Computed values

According to OFR2, tetragonal yttrium cobalt phosphide (YCo<sub>2</sub>P<sub>2</sub>) (space group I4/mmm, no. 139) (under biaxial strain of -2.4% in the (100) plane) has a mean atomic volume of 13.1 A^3/atom. According to MACE-MPA-0 (machine-learned potential), cubic Ti-Co-Ru-Cu compound TiCoRuCu (space group F-43m, no. 216) has a longitudinal acoustic velocity (polycrystalline average) of 5.348 km/s, an isotropic aggregate V<sub>S</sub> of 2.463 km/s and a Debye temperature from elastic constants of 351.2 K. According to PET-MAD-S 1.6 (machine-learned potential), tetragonal AgAl<sub>2</sub>AsTe<sub>2</sub> (space group I-4m2, no. 119) has a compression modulus of 52 GPa. According to PBEsol, tetragonal Li<sub>2</sub>Al<sub>2</sub>SiGe (space group P-4m2, no. 115) has a G<sub>H</sub> of 52.34 GPa, a Hill-averaged Young's modulus of 123.1 GPa, a Γ-point frequency of the computational cell's topmost phonon branch of 409.4 1/cm, a formation energy referenced to the F-43m phases of LiAlGe and LiAlSi of -0.454 meV/atom, an isotropic Poisson ratio (VRH) of 0.176 and a longitudinal acoustic velocity (polycrystalline average) of 7.031 km/s. At the TPSS level, CdPbF6 (space group R-3) shows a computed lowest direct band-gap energy E<sub>dir</sub> of 1.830 eV. According to LC-ωPBE, monoclinic zinc molybdate (+1.5% [001] uniaxial strain) (remark: without LO-TO splitting) has a maximum zone-center phonon frequency (no LO-TO splitting) of 965 1/cm. Experimentally, unstrained ZnMoO4 (P2/c) has a highest zone-centre phonon of 878 cm⁻¹ (powder, FT-Raman). At the PET-MAD-S 1.6 (machine-learned potential) level, monoclinic K<sub>4</sub>HClBr<sub>2</sub> (space group P2/m, no. 10) shows a formation energy from the elements of -1.66 eV/atom. According to LDA, monoclinic zinc mercury bismuth iodide (Zn<sub>2</sub>HgBiI<sub>3</sub>) (space group Pm, no. 6) (remark: doubtful: it includes the strain energy of another functional's geometry) has a formation energy from the elements of -0.39 eV/atom.